Calculated properties

Mg3CaS4 (Pm-3m) / HSE06@PBE / theoretical electronic band gap 3.5 eV
K3Sb (P6_3/mmc) / GW (G₀W₀@PBE) (remark: doubtful: differences from other cells or methods may come from unequal k-meshes, smearings or other settings) / theoretical electronic band gap 0.8 eV; vs lab value: band gap 1.1 eV (hexagonal, n-type photocathode)
Nowotny–Juza ZnLiAs, 16 GPa / GW (G₀W₀@PBE) / theoretical electronic band gap 1.2 eV; vs lab value: ZnLiAs (F-43m) at ambient pressure: band gap 1.5 eV (direct)
HfNiSi (F-43m) / HSE06 / theoretical electronic band gap 0.9 eV
Ag2S (Pn-3m) / HSE06@PBE / theoretical electronic band gap 2.8 eV; vs lab value: Ag2S (α): band gap 1.0 eV (approximate)
BN (F-43m), at 16 GPa / PBE / theoretical electronic band gap 4.5 eV; vs lab value: BN (zincblende, F-43m) at ambient pressure: band gap 6.3 eV (single crystal, indirect, band edge emission)
hcp Cd (P6_3/mmc), [0001] axis strained by +1.6%, remaining dimensions unchanged / r2SCAN / theoretical electronic band gap 0.0 eV; vs lab value: unstrained Cd (P63/mmc): band gap 0 eV (a metal, no gap)
ZnTe (F-43m), biaxially strained by -1.5% in the (110) plane / HSE06 / theoretical electronic band gap 2.3 eV; vs lab value: unstrained ZnTe (cubic, F-43m): band gap 2.26 eV (300 K)
rock-salt CsH (Fm-3m) / HSE06@PBE / theoretical electronic band gap 3.2 eV; vs lab value: band gap 4.4 eV (at zero pressure)
InAlN2 (P3m1) / GW (G₀W₀@PBEsol) / theoretical electronic band gap 1.9 eV; vs lab value: Al0.5In0.5N (alloy, wurtzite, P63mc): optical gap 2.56 eV (film, sputtered on sapphire, degenerate n-type 10^20-10^21 cm-3, Burstein-Moss shifted)
antifluorite Li2Te (Fm-3m) / r²SCAN+D3(BJ) / theoretical electronic band gap 2.9 eV
AlGaInN3 (P3m1), biaxially strained by -1.6% in the (0001) plane / LAK / theoretical electronic band gap 1.4 eV
ordered Ga0.5Al0.5N (P3m1), biaxially strained by +2% in the (11-20) plane / GW (G₀W₀@PBE) / theoretical electronic band gap 3.8 eV
BP (F-43m), at the lattice parameters of BAs / WC / theoretical electronic band gap 1.3 eV; vs lab value: unstrained BP (F-43m): band gap 2.2 eV (powder, optical spectroscopy)
Al2SeS (R3m) / HSE06@PBE / theoretical electronic band gap 2.0 eV
cubic ZnSe / r²SCANh / theoretical electronic band gap 2.5 eV; vs lab value: band gap 2.7 eV (bulk)
AlBN2 (P3m1), +2.4% (10-10) biaxial strain, out-of-plane dimension fixed / HSE06 / theoretical electronic band gap 5.2 eV
ordered Sc0.5Al0.5N (P3m1), biaxially strained by +1.2% in the (0001) plane / GW (G₀W₀@PBE) / theoretical electronic band gap 4.2 eV
wurtzite ZnO (P63mc) / PBEsol+U / theoretical electronic band gap 1.2 eV; vs lab value: band gap 3.2 eV (wurtzite)
ordered LiZnAs0.5P0.5 (P-4m2) / PBEsol / theoretical electronic band gap 0.8 eV
NaCl-type ScS, 8 GPa / LDA / theoretical electronic band gap 0.0 eV; vs lab value: ScS (Fm-3m) at ambient pressure: band gap 0 eV (metallic, no gap)
MgZn3O4 (Pm-3m) / PBEsol / theoretical electronic band gap 1.2 eV; vs lab value: MgZn3O4 (alloy, P63mc): band gap 3.83 eV (film, optical absorption)
rhombohedral YOF (R-3m), at 2.5 GPa / PBE / theoretical electronic band gap 5.1 eV; vs lab value: YOF (R-3m) at ambient pressure: band gap 7.2 eV (powder)
Mg4TeSe3 (Cm) / GLLB-SC / theoretical electronic band gap 4.1 eV